{"compound": "CoRh2S4 (22-1) surface", "space_group": "No. 12", "system": "spin polarisation off", "method": "r²SCAN+rVV10", "electron work function [eV]": 5.49}
{"compound": "BaI2", "space_group": "No. 136", "method": "HSE06", "computed band gap [eV]": 4.86}
{"compound": "LuAg3Sb2S6 (11-26) surface", "space_group": "No. 146", "method": "r²SCAN+rVV10", "surface energy per unit area [J/m²]": 0.41}
{"compound": "VNi2Be (11-22) surface", "space_group": "No. 194", "system": "spin polarisation off", "method": "PBEsol", "electron work function [eV]": 4.66}
{"compound": "MgIn2Se4", "space_group": "I-4", "system": "As on Se's site", "method": "the study of a defect in HSE06 (with r²SCAN+rVV10's lattice and size correction)", "HSE06 donor ionization energy [eV]": 1.83, "defect acceptor ionization energy E_A − E_V calculated with HSE06 [eV]": 1.40, "deepest defect level from the nearest band edge (HSE06) [eV]": 0.94}
{"compound": "Ni2GaO4", "space_group": "No. 227", "method": "r2SCAN", "magnetic moment [Bohr magnetons per atom]": 0.43}
{"compound": "SrPb2S3 (001) surface", "space_group": "No. 71", "method": "r²SCAN+rVV10", "surface energy per unit area [J/m²]": 0.45}
{"compound": "ZrAu", "space_group": "P4/nmm", "method": "LDA", "ΔH_f [eV/atom]": -0.59}
{"compound": "LaAgOSe", "space_group": "P4/nmm", "method": "r2SCAN", "atomic volume [A^3/atom]": 20.1}
{"compound": "CuZn2AlS4 (102) surface", "space_group": "No. 121", "method": "r2SCAN", "surface energy per unit area [J/m²]": 0.64}
{"compound": "BiAl40N39", "space_group": "No. 8", "method": "r2SCAN", "magnetic moment [Bohr magnetons per atom]": 0.00}
{"compound": "Bi2CuO6", "space_group": "No. 87", "method": "r2SCAN", "remark": "the magnetic order is undecided", "maximum on-site magnetic moment [μ_B]": 0.70, "magnetic polarization J [T]": 0.00, "E(lowest non-FM order) − E(FM) [meV per magnetic atom]": -1}
{"compound": "Pt6Si2P (001) surface", "space_group": "No. 139", "method": "the study of adsorption in HSE06 (starting from r²SCAN's structures)", "ΔE_H* (HSE06) [eV]": -0.40, "ΔE_S* (HSE06) [eV]": 0.22, "HSE06 adsorption energy of H relative to that of S [eV]": -0.62}
{"compound": "BeAl2SiO6", "space_group": "No. 62", "method": "r²SCAN+rVV10", "bulk elastic modulus [GPa]": 256}
{"compound": "ZnScAlO4", "space_group": "P2/m", "method": "r2SCAN", "average surface energy γ_avg of the Wulff particle [J/m²]": 0.74, "fraction of the Wulff shape covered by the predominant {hkl} family [%]": 56, "Wulff shape flatness": 2.27, "elongation of the crystal's equilibrium form": 1.07, "Wadell sphericity of the Wulff polyhedron": 0.76, "nanoparticle formation energy (size 5 nm) [eV/atom]": -2.926}
{"compound": "Pt2Ti9N8", "space_group": "No. 166", "method": "r2SCAN", "energy above the convex hull of competing phases [meV per atom]": 44}
{"compound": "La2UO6", "space_group": "No. 70", "method": "HSE06", "computed minimum vertical gap between the valence and conduction bands [eV]": 3.31, "density [g cm⁻³]": 7.94, "energy above the convex hull of competing phases [meV per atom]": 9}
{"compound": "Hf4Zr16O37S", "space_group": "No. 1", "system": "compare: mixture", "method": "RPBE", "volume calculated with the RPBE functional [A^3/atom]": 12.95, "E_form (GGA-RPBE) [eV/atom]": -3.075}
{"compound": "KMgBi", "space_group": "No. 129", "method": "r²SCAN+rVV10", "modulus of elasticity in shear [GPa]": 15, "tensile modulus [GPa]": 37}
{"compound": "GdGa18B5N24", "space_group": "No. 1", "method": "r2SCAN", "density [g cm⁻³]": 5.89, "energy above the convex hull of competing phases [meV per atom]": 215, "cohesive energy [eV/atom]": 4.83}
{"compound": "CaLu2O4", "space_group": "Fd-3m", "system": "(211) surface", "method": "r2SCAN", "remark": "may be polar", "surface energy per unit area [J/m²]": 1.60}
{"compound": "Sr3Lu2Si3O12", "space_group": "No. 230", "method": "r²SCAN+U ΔSCF, scaled to measurement", "est. first 4f-to-5d transition energy of Ce(III) in absorption [eV]": 2.38}
{"compound": "Ba2YAgO3Te", "space_group": "P4/nmm", "method": "r2SCAN", "ΔH_f [eV/atom]": -2.58}
{"compound": "Ni5OF8 (10-1) surface", "space_group": "No. 12", "method": "the study of adsorption in HSE06+D4 (starting from r²SCAN's structures)", "CO adsorption energy (HSE06+D4) [eV]": -0.79}
{"compound": "BaNi2Co2O8", "space_group": "No. 10", "method": "r²SCAN+U+rVV10", "density [g cm⁻³]": 4.97, "energy above the convex hull of competing phases [meV per atom]": 43}
{"compound": "K2HfO3 (110) surface", "space_group": "No. 63", "method": "r2SCAN", "VBM depth below vacuum [eV]": 3.63}
{"compound": "SrScGe", "space_group": "No. 139", "method": "r2SCAN", "bulk elastic modulus [GPa]": 45}
{"compound": "Si4SeS7", "space_group": "No. 66", "method": "r²SCAN+rVV10", "density [g cm⁻³]": 2.33, "energy above the convex hull of competing phases [meV per atom]": 12, "cohesive energy [eV/atom]": 4.32}
{"compound": "rhombohedral BiAlO3", "space_group": "No. 161", "method": "r2SCAN", "atomic volume [A^3/atom]": 11.1}
{"compound": "LiCuZnGeS4", "space_group": "I-4", "system": "(110) surface", "method": "the study of adsorption in HSE06+D4 (starting from r²SCAN's structures)", "CO adsorption energy (HSE06+D4) [eV]": -0.78}
{"compound": "SbF3", "space_group": "Ama2", "method": "HSE06+D3", "computed minimum vertical gap between the valence and conduction bands [eV]": 6.29, "computed E_g (with SOC) [eV]": 5.69, "density [g cm⁻³]": 4.57, "energy above the convex hull of competing phases [meV per atom]": -82, "measured": "optical gap = 4.3 eV (UV-vis-NIR absorption edge), density = 4.38 g/cm³"}
{"compound": "Be3WN4", "space_group": "No. 121", "method": "r²SCAN+rVV10", "modulus of elasticity in shear [GPa]": 117, "tensile modulus [GPa]": 292}